First-principles data

At the PBEsol level, SnGeSi6 [P-42m] ((001)-plane biaxial strain: -2.4%) (remark: without LO-TO splitting) shows a highest zone-center phonon frequency of 481 cm⁻¹.
At the r2SCAN level, In3SbTe2 [Immm] (at 0.5 GPa) shows a lattice constant a of 4.358 Å, a lattice constant b of 6.125 Å, a lattice constant c of 13.08 Å, a density of 6.864 g/cm³ and a mean distance to the nearest neighbour of 3.037 Å.
At the PBEsol level, BaVZnF6 [P312] shows a net magnetic moment of 0.33 μB per atom.
In the lab, unstrained ZnS (F-43m) shows a highest zone-centre phonon of 277.5 cm⁻¹ (16 K, Raman scattering). At the HISS level, 8H-ZnS ((10-10)-plane biaxial strain: -2.4%) (remark: without LO-TO splitting) shows a highest zone-center phonon frequency of 367 cm⁻¹.
According to HSE06, Ga2Se2Te [I41md] (uniaxial [001] strain of -3%, laterally clamped) has a calculated band gap of 2.60 eV.
According to HSE12s, CaLu3 [P-6m2] has a density of states within about 0.2 eV of the Fermi level of 1.139 states/eV per atom and a mean Fermi velocity of 1.764 10⁵ m/s.
According to PET-OMat-S (machine-learned potential), SnGe2C [R3m] has an elastic constant C44 of 37.65 GPa, a Poisson's ratio (Hill average) of 0.243, a Vickers hardness (empirical estimate) of 7.225 GPa, a longitudinal speed of sound in a polycrystal of 4.954 km/s, a transverse speed of sound in a polycrystal of 2.887 km/s and an elastic Debye temperature of 351.5 K.
At the GFN1-xTB (tight binding) level, SnSi3 [P-6m2] ([0001] axis strained uniaxially by -0.5%) shows an energy relative to the unstrained cell of 0.197 meV/atom and a uniaxial stress, positive in tension of -0.620 GPa.